First-principles data

1. ordered Ge0.4Si0.6 (No. 8), P = 2 GPa: DFT-PBE cell volume per atom 21.2 Å³ per atom
2. ZnSiO3 (No. 44), under biaxial strain of -2% in the (010) plane: rigid-ion Morse (force field) cell volume per atom 8.9 Å³ per atom; vs experiment: unstrained ZnSiO3 (C2/c): volume 11.05 Å³/atom (diffraction)
3. Cs2ZrF4Br2 (No. 123): PET-MAD-S 1.6 (machine-learned potential) cell volume per atom 25.2 Å³ per atom
4. Pb2ZrTiO6 (No. 123), P = 5 GPa: DFT-PBE cell volume per atom 13.2 Å³ per atom
5. Pt2Si (P-62m): PW91 cell volume per atom 15.0 Å³ per atom; vs experiment: Pt2Si (I4/mmm): volume 15.49 Å³/atom (diffraction)
6. SnO2 (No. 137): DFT-PBEsol (remark: doubtful) cell volume per atom 11.4 Å³ per atom; vs experiment: SnO2 (P42/mnm): volume 11.91 Å³/atom (diffraction)
7. NbWGeSi3 (No. 38): DFT-PBE cell volume per atom 14.7 Å³ per atom
8. ordered W0.5Mo0.5N (No. 9), under biaxial strain of -2% in the (001) plane: MACE-MPA-0 (machine-learned potential) (remark: doubtful) cell volume per atom 9.6 Å³ per atom
9. NiCu2Zn (No. 123), P = 1.5 GPa: PET-OMAD-S (machine-learned potential) cell volume per atom 11.3 Å³ per atom; vs experiment: NiCu2Zn (P4/mmm) at ambient pressure: volume 12.01 Å³/atom (diffraction)
10. CsAgH4SO5 (No. 8): DFT-PBE cell volume per atom 15.1 Å³ per atom
11. Ga2AlN3 (No. 156), +2.4% [0001] uniaxial strain: DFT (LDA) cell volume per atom 11.1 Å³ per atom
12. Na2LiF3 (P-3m1), -1% biaxial strain in the (0001) plane: DFT-PBE cell volume per atom 11.2 Å³ per atom
13. wurtzite BeTe, under biaxial strain of -0.75% in the (0001) plane: PET-MAD-S 1.6 (machine-learned potential) cell volume per atom 22.5 Å³ per atom
14. AgGaZr2O6 (No. 123): MACE-MPA-0 (machine-learned potential) cell volume per atom 14.3 Å³ per atom
15. Ba3ZrHf2O9 (No. 123), under biaxial strain of -0.5% in the (001) plane: PET-OMat-S (machine-learned potential) cell volume per atom 14.8 Å³ per atom
16. ordered Mg0.625Zn0.375Se (No. 160): MACE-MPA-0+D3(BJ) (machine-learned potential) cell volume per atom 19.4 Å³ per atom
17. TiTaRuAl (No. 99): DFT-PBE cell volume per atom 16.1 Å³ per atom
18. SrSc2Si2 (No. 99): DFT-PBE cell volume per atom 31.8 Å³ per atom
19. Ga4AlNAs4 (No. 119): r²SCAN+D3(BJ) cell volume per atom 19.8 Å³ per atom
20. wurtzite GaN: DFT (LDA) cell volume per atom 11.5 Å³ per atom; vs experiment: volume 11.52 Å³/atom (diffraction)
21. Ba2LaSbO6 (No. 12), P = 12 GPa: PET-OMat-S (machine-learned potential) cell volume per atom 15.2 Å³ per atom
22. CdSiCS (P3m1): PBE+D3(BJ) cell volume per atom 15.4 Å³ per atom
23. K2NiF4-type Sr2ZrO4: rigid-ion Morse (force field) cell volume per atom 15.8 Å³ per atom
24. Si3C (No. 115), under biaxial strain of +1.2% in the (001) plane: DFT (LDA) cell volume per atom 14.5 Å³ per atom
25. PbHgS2 (P-6m2): r²SCAN+rVV10 cell volume per atom 32.1 Å³ per atom
26. Co2Pt3Ni (No. 12), under biaxial strain of -1.5% in the (001) plane: DFT-PBEsol cell volume per atom 12.8 Å³ per atom
27. Li2MnCoAs2 (No. 115), +1.6% [100] uniaxial strain: MACE-MPA-0 (machine-learned potential) cell volume per atom 15.1 Å³ per atom
28. tetradymite-type Sb2SeTe2 (No. 166), +1.5% [11-20] uniaxial strain: PET-MAD-S 1.6+D3(BJ) (machine-learned potential) cell volume per atom 31.2 Å³ per atom; vs experiment: unstrained Sb2SeTe2 (R-3m): volume 30.32 Å³/atom (302 K, diffraction)
29. CaZnO2 (No. 12): DFT (LDA) cell volume per atom 11.4 Å³ per atom
30. Hf2ZrTiN4 (No. 12): DFT-PBEsol cell volume per atom 11.0 Å³ per atom
31. L10 NiFe (P4/mmm), -0.8% uniaxial strain along [001]: DFT-PBEsol cell volume per atom 10.7 Å³ per atom; vs experiment: unstrained NiFe (P4/mmm): volume 11.49 Å³/atom (diffraction)
32. Sn2CGe (R3m), -1.5% biaxial strain in the (10-10) plane: DFT (LDA) cell volume per atom 21.4 Å³ per atom